Computed values

DFT (PBEsol) run on Hf5Zn (P-62m, #189) (remark: without LO-TO splitting) finished: highest zone-center phonon = 151 cm-1
PET-MAD-S 1.6+D3(BJ) (machine-learned potential) run on AgCuCdGeS4 (I-4, #82) (remark: without LO-TO splitting) finished: highest zone-center phonon = 359 cm-1
DFT (PBEsol) run on Sn4STe3 (R-3m, #166), +2% uniaxial strain along [11-20], other dimensions held (remark: without LO-TO splitting) finished: highest zone-center phonon = 180 cm-1
MACE-MPA-0 (machine-learned potential) run on Sr2YFeO6 (Fm-3m) (remark: not the ground state; without LO-TO splitting) finished: highest zone-center phonon = 635 cm-1
DFT (PBEsol) run on ZnH4O2Br2 (C2/m) (remark: without LO-TO splitting) finished: highest zone-center phonon = 3399 cm-1
PET-OMat-S (machine-learned potential) run on Ir2Ni2GeSi (P4mm, #99) (remark: without LO-TO splitting) finished: highest zone-center phonon = 435 cm-1
hybrid DFT (HSE06) run on Co2FePb (Fm-3m, #225) (remark: without LO-TO splitting) finished: highest zone-center phonon = 189 cm-1
DFT (PBEsol) run on AgGaSe2O8 (C2/m, #12), -2% biaxial strain in the (001) plane (remark: without LO-TO splitting) finished: highest zone-center phonon = 921 cm-1
DFT (PBEsol) run on ZrTi2Pd3Zn6 (Imm2, #44) (remark: without LO-TO splitting) finished: highest zone-center phonon = 263 cm-1
rVV10 run on Ga2Si4O11 (P-1, #2) (remark: without LO-TO splitting) finished: highest zone-center phonon = 1050 cm-1
r²SCAN+D3(BJ) run on Sn7GeAs8Se8 (P2, #3), at 3 GPa (remark: without LO-TO splitting) finished: highest zone-center phonon = 296 cm-1
MACE-MPA-0 (machine-learned potential) run on Pd3InSnBi (R3, #146), on the lattice of Au3InSnBi (remark: without LO-TO splitting) finished: highest zone-center phonon = 112 cm-1
DFT (PBEsol) run on KNbO2 (R3m, #160) (remark: without LO-TO splitting) finished: highest zone-center phonon = 624 cm-1
SevenNet-0 (machine-learned potential) run on Pb2ClF5 (I4mm) (remark: without LO-TO splitting) finished: highest zone-center phonon = 426 cm-1
BLYP run on Sr2YLaIr (P4/mmm, #123) (remark: without LO-TO splitting) finished: highest zone-center phonon = 155 cm-1
hybrid DFT (HSE06) run on FePt (P4/nmm) (remark: doubtful: it relaxed to a cell whose proportions differ from the given one's by over 8%; without LO-TO splitting) finished: highest zone-center phonon = 287 cm-1
hybrid DFT (HSE06) run on CaNiCu2 (R3m, #160) (remark: without LO-TO splitting) finished: highest zone-center phonon = 248 cm-1
DFT (r2SCAN) run on MgMn4Sn (F-43m, #216) (remark: without LO-TO splitting) finished: highest zone-center phonon = 331 cm-1
Stillinger-Weber (force field) run on ZnTe (P63mc) (remark: without LO-TO splitting) finished: highest zone-center phonon = 280 cm-1 [lab value: ZnTe (F-43m): highest zone-centre phonon = 176.8 cm⁻¹ (inelastic neutron scattering at room temperature)]
DFT (PBEsol) run on Sc5FeSe6 (P-31m), on the lattice of Sc5FeTe6 (remark: without LO-TO splitting) finished: highest zone-center phonon = 193 cm-1
DFT (r2SCAN) run on LaAsS2 (Cm, #8) (remark: without LO-TO splitting) finished: highest zone-center phonon = 363 cm-1
hybrid DFT (HSE06) run on BaCu2As2 (P4/nmm, #129), +3.6% shear strain between [001] and [100] (remark: without LO-TO splitting) finished: highest zone-center phonon = 183 cm-1
PET-OMAD-S (machine-learned potential) run on Nb5MoC3N3 (P3m1) (remark: without LO-TO splitting) finished: highest zone-center phonon = 743 cm-1
PET-OMAD-S (machine-learned potential) run on Sn7Se2Te5 (C2/m, #12) (remark: without LO-TO splitting) finished: highest zone-center phonon = 128 cm-1